First-principles data

LDA predicts that hcp Pb in P63/mmc has a volume of 28.9 Å³ per atom. In experiments on it, the volume is 29.31 Å³/atom (diffraction).
PBEsol gives trigonal ScCu2GaO4 in P312 (ε_biax = +1.5% in the (0001) plane) a volume of 12.1 Å³ per atom.
PET-MAD-S 1.6 (machine-learned potential) predicts that hexagonal ScHf5 in P-62m (at 3 GPa) has a volume of 21.9 Å³ per atom.
LDA gives monoclinic Li3TaNb2O9 in Cm a volume of 12.0 Å³ per atom.
MEAM (force field) gives CoCu in P-6m2 (-0.8% uniaxial strain along [11-20]) a volume of 11.6 Å³ per atom.
MACE-MPA-0 (machine-learned potential) gives tetragonal RbYHf2O6 in P4/mmm a volume of 13.9 Å³ per atom.
SCAN gives calcite-type MgCO3 a volume of 9.1 Å³ per atom. Experimentally, MgCO3 (R-3c) has a volume of 9.32 Å³/atom (diffraction).
PBEsol predicts that Y2InN3 in C2/c has a volume of 13.8 Å³ per atom.